1. V3Sb2Se3 in P-62m, ε_[0001] = -1.2%, uniaxial: PBEsol average volume per atom 19.3 Å³ per atom
2. ordered Zr0.5Ti0.5N in R-3m: revPBE density of states within about 0.2 eV of the Fermi energy 0.381 states/eV per atom
3. Bi2CoAlO6 in R3: r2SCAN electron effective mass m* 0.92 m_0
4. GeSiO4 in I41md, +1% uniaxial strain along [110]: revPBE+D3(BJ) electron effective mass m* 0.33 m_0
5. ordered W0.5Mo0.5O3 in P4/n, ε_[100] = +1%, uniaxial: PBE computed band gap 0.61 eV
6. GeSb2Te4, isolated sheet: HSE06@PBE (remark: doubtful: the step to a band edge, which was taken from another method's bands, may not hold here) ionization potential 5.06 eV
7. GaBAsSb in R3m: revPBE computed band gap 0.00 eV
8. PdCrOSe in Pm, ε_[100] = +3%, uniaxial: PBEsol magnetization M 0.00 μB per atom
9. ordered MnS0.5Te0.5 in R-3m, ε_[0001] = -2.4%, uniaxial: PET-OMat-S (machine-learned potential) average volume per atom 18.9 Å³ per atom
10. Zn2GaAl3O8 in Cm, -3% uniaxial strain along [001]: SevenNet-l3i5 (machine-learned potential) elastic strain energy 4.454 meV atom⁻¹, uniaxial tensile stress (negative in compression) -4.636 GPa
11. ordered Li3OCl0.5Br0.5 in P4/mmm: PBE+D3(BJ) (remark: doubtful: it includes the strain energy of another functional's geometry) formation energy -1.89 eV/atom
12. NaAsSe2 in R-3m: PBEsol computed min. direct gap 1.273 eV; vs lab value: NaAsSe2 (gamma, monoclinic Pc): band gap = 1.87 eV (powder, 300 K, diffuse reflectance)
13. NaCl-type MgSe: r2SCAN incompressibility 67 GPa; vs lab value: bulk modulus = 62.8 GPa (powder, energy-dispersive X-ray diffraction under pressure)
14. NiPS3 in C2/m, +3.6% uniaxial deformation along [010], cell otherwise fixed: LDA (remark: not the ground state) magnetization M 0.00 μB per atom
15. ScBSb2 in P3m1: LDA frequency of the lowest Γ-point optical mode (negative values denote imaginary frequencies) -28.17 cm^-1
16. Te in Pm-3m: PET-OMAD-S (machine-learned potential) G_Hill 6.22 GPa, VRH-averaged elastic modulus E 17.91 GPa, C11 79.95 GPa, C12 34.92 GPa, C44 1.56 GPa; vs lab value: Te (P3121): shear modulus = 15.4 GPa, Young's modulus = 41 GPa
17. NbLiNaO2 in P3m1: vdW-DF-cx density of states within about 0.2 eV of the Fermi energy 0.349 states/eV per atom
18. B2 OsZr: PW91 density of states within about 0.2 eV of the Fermi energy 0.203 states/eV per atom, avg. Fermi velocity v_F 8.995 10⁵ m/s
19. NiO, isolated sheet: PBEsol E_vac − E_F 4.95 eV
20. NiPtFeMn in Pmmm, +4.5% [100]/[010] shear strain: PBEsol density of states within about 0.4 eV of the Fermi energy 0.911 states/eV per atom, highest spin magnetic moment among all atomic sites 3.008 Bohr magnetons, elastic strain energy 12.22 meV atom⁻¹, shear stress 7.051 GPa
21. fcc Y in Fm-3m: PBEsol C44 35.17 GPa
22. MgGeZnO3 in P3m1, same cell size and shape as MgCdZnO3: PBEsol frequency of the lowest Γ-point optical mode (negative values denote imaginary frequencies) -27.58 cm^-1
23. AlTi in P-6m2, (0001)-plane biaxial strain: -1%: EAM (force field) frequency of the lowest Γ-point optical mode (negative values denote imaginary frequencies) 184.2 cm^-1
24. calcite-type MnCO3, (10-10)-plane biaxial strain: -1%: MACE-MPA-0 (machine-learned potential) elastic strain energy 1.013 meV atom⁻¹, mean in-plane stress (negative in compression) -1.485 GPa
25. Nb5TaN6 in Cm, (001)-plane biaxial strain: -1.5%: PBE unit-cell parameter a 12.10 angstrom, lattice parameter b 2.936 angstrom, lattice parameter c 7.646 angstrom, calculated density 9.609 g cm⁻³, mean nearest-neighbor separation 2.182 angstrom, smallest first-neighbour distance of tantalum 2.170 angstrom
26. cubic K2TeCl6 in Fm-3m: PBE average volume per atom 29.4 Å³ per atom; vs lab value: volume = 28.96 Å³/atom (diffraction)
27. SnWO5 in Pmc21, +3% biaxial strain in the (100) plane, other dimensions held: PBE elastic strain energy 9.606 meV atom⁻¹, mean in-plane stress (negative in compression) 2.900 GPa
28. Cs4PF in Pmn21: LDA density of states within about 0.4 eV of the Fermi energy 0.354 states/eV per atom
29. Ti2ZrN3 in Immm: MS2 density of states within about 0.2 eV of the Fermi energy 0.412 states/eV per atom
30. ordered BeTe0.25S1.75 in F-43m: r2SCAN computed band gap 0.00 eV
31. WSeTe in P-3m1: optB88-vdW computed band gap 0.64 eV
32. MnInCl3 in R3m: PBE (remark: not the ground state; doubtful) hole effective mass (harmonic mean over directions) 0.562 m_0